DFT results

formula & symmetry & case & method & remark & result & expt. \\
\hline
Sr3IrN3 & P63/m & (0001) surface, 10.5 Å film & PBEsol & - & work function 2.8 eV & - \\
NbI5 & P21/c & Se substituting for I (site 2 of 5), 1 in 20 & r²SCAN+D3(BJ) & - & lattice constant a 10.68 Å; lattice constant b 6.372 Å; lattice constant c 14.05 Å; mean distance from the doped site to its nearest neighbour 2.300 Å; change in volume per atom -2.701 % & - \\
LaAuZn2Ge & I4mm & Pt substituting for Au, 1 in 5 & PBEsol & - & substitution energy -0.6 eV & - \\
Mg$_{2}$ScNbO$_{6}$ & #146 & sulfur substituting for oxygen (S$_{\mathrm{O}}$) (site 1 of 2), 1 out of 24 & HSE06 & - & substitution energy 4.5 eV & - \\
alpha-zirconium diiodide & #11 & 2D sheet, 4 monolayers & r²SCAN+D3(BJ) & - & mean electron mass 0.63 electron masses & - \\
double perovskite SFRO(100) slab & #87 & 8.3 Å slab & r2SCAN & doubtful & ionization potential 4.1 eV & - \\
Ta5Nb6Pd & Immm & - & r²SCAN+D3(BJ) & - & density of states within about 0.4 eV of the Fermi level 0.961 states/eV per atom & - \\
Sc$_{2}$TiAs$_{3}$ & #139 & - & SevenNet-0 (machine-learned potential) & without LO-TO splitting & top optical phonon 227 cm⁻¹ & - \\
Ag12AlGa5 & P-62m & - & r2SCAN & - & energy of formation 0.0 eV per atom & - \\
Ba$_{3}$Sc$_{2}$NbO$_{9}$ & #164 & neutral scandium vacancy (V$_{\mathrm{Sc}}$), supercell of 30 atoms & r2SCAN & - & mean outward shift of the defect site's first shell of neighbours 0.123 Å; largest shift of a host atom 0.209 Å & - \\
Yb3InC & Pm-3m & Ge substituting for C, 1 in 7 & r2SCAN & doubtful & density of states within about 0.4 eV of the Fermi level 5.598 states/eV per atom & - \\
CaYS$_{2}$(110) slab & #123 & 8.3 Å slab & LDA & - & calculated band gap 0.0 eV & - \\
HfNbMn$_{2}$(110) slab & #225 & 8.7 Å slab & SevenNet-0 (machine-learned potential) & - & surface energy 2.2 J/m² & - \\
TaWMo$_{3}$N$_{5}$ & #156 & - & LDA & - & density of states within about 0.4 eV of the Fermi level 0.504 states/eV per atom & - \\
HfSn$_{2}$SiO$_{8}$ & #119 & neutral silicon vacancy (V$_{\mathrm{Si}}$), supercell of 48 atoms & PBEsol & - & net spin moment of the cell 4 μB; largest spin moment on one atom 0.644 μB & - \\
CaTiF6 & Fm-3m & (001) surface, 12.3 Å film & GW (G₀W₀@PBEsol) & - & calculated band gap 10.0 eV & - \\
AgMnO$_{2}$ & #12 & - & TM & not the ground state & net moment 1.0 μB per atom & - \\
Zn8S3Se2Te3 & Pm & Sb substituting for Se (site 2 of 2), 1 in 4 & HSE06 & - & calculated gap between filled and empty levels 0.000 eV & - \\
Pt$_{2}$B & #194 & cobalt substituting for platinum (Co$_{\mathrm{Pt}}$), 1 out of 16 & HSE06 & doubtful & substitution energy -0.2 eV & - \\
Cd$_{2}$Zn$_{4}$S$_{3}$Se$_{3}$ & #8 & - & PBEsol & - & volume 23 Å³ per atom & - \\
Fe2PdPtTe8 & C2/m & - & PBEsol & doubtful & energy of formation -0.3 eV per atom & - \\
SrRhPF & #129 & indium substituting for rhodium (In$_{\mathrm{Rh}}$), 1 out of 8 & HSE03 & - & density of states within about 0.4 eV of the Fermi level 0.264 states/eV per atom & - \\
CaSn2Te3 & P-3m1 & (10-10) surface, 15.4 Å film & LDA & doubtful: it includes the strain energy of another functional's geometry & surface energy 0.5 J/m² & - \\
CoPd$_{2}$CuO & #123 & - & RPA@PBEsol & doubtful: it includes the strain energy of another functional's geometry & energy of mixing from Pd3CuO and Co3CuO in the Pm-3m structure -31.25 meV/atom & - \\
KAgSe & P4/nmm & (100) surface, 17.8 Å film & r2SCAN & - & calculated smallest direct gap 0.858 eV & - \\
KLi$_{2}$As & #166 & - & vdW-DF3-opt1 & - & calculated widest gap near the Fermi level 0.477 eV; calculated gap between filled and empty levels 0.477 eV & - \\
scheelite-type lutetium orthovanadate & #88 & - & HSE06 & - & calculated band gap 4.3 eV & LuVO4 (I41/amd): band gap 3.87 eV (luminescence excitation spectra) \\
BeAg₂SnS₄ & I4̄ & In substituting for Sn (InSn), 1 in 4 & PBEsol & - & calculated widest gap near the Fermi level 0.883 eV; calculated gap between filled and empty levels 0.000 eV & - \\
NpOSe(100) slab & #129 & 7.6 Å slab & PBEsol & doubtful: the result may have an error that comes from the set-up or the analysis & largest spin moment on one atom 2.806 μB & - \\
Bi2O2Se & I4/mmm & Si substituting for Se, 1 in 5 & LAK & - & net spin moment of the cell 2 μB & - \\
YSeF (yttrium fluoroselenide) & #194 & (11$\bar{2}$0) surface plane, 7.9 Å slab & PBEsol & - & surface energy 0.7 J/m² & - \\
HfZrTi2Sn2S12 & P1 & - & PET-OMat-S+D3(BJ) (machine-learned potential) & - & volume 21 Å³ per atom & - \\